DFT results

crystal & symmetry & system & theory & V/N [Å3/atom] & experiment \\
\hline
intermetallic Ni$_3$Sn$_4$ & C2/m, monoclinic & at 3 GPa & SevenNet-0 (machine-learned potential) & 17.8 & Ni3Sn4 (C2/m) at ambient pressure: volume 17.86 Å³/atom (diffraction) \\
cesium tin lead chloride Cs$_2$SnPbCl$_6$ & P4/mmm, tetragonal & - & DFT (PBEsol) & 34.5 & - \\
VSi$_5$C$_6$ & P$\bar{4}$m2, tetragonal & - & DFT (PBEsol) & 10.5 & - \\
scandium titanium oxide Sc$_2$Ti$_2$O$_7$ & C2/m, monoclinic & -0.75% biaxial strain in the (010) plane & r2SCAN meta-GGA & 13.1 & - \\
copper indium telluride CuInTe$_2$ & I$\bar{4}$2d, tetragonal & - & revPBE+D3(BJ) & 29.9 & volume 29.33 Å³/atom (diffraction) \\
D022 TiAl$_3$ & I4/mmm, tetragonal & - & DFT-LDA & 15.2 & - \\
titanium gallium arsenide Ti$_6$GaAs & P$\bar{6}$m2, hexagonal & -2% biaxial strain in the (0001) plane & SevenNet-l3i5 (machine-learned potential) & 15.8 & - \\
gallium indium nitride Ga$_3$InN$_4$ & P$\bar{4}$3m, cubic & - & DFT (PBEsol) & 12.3 & - \\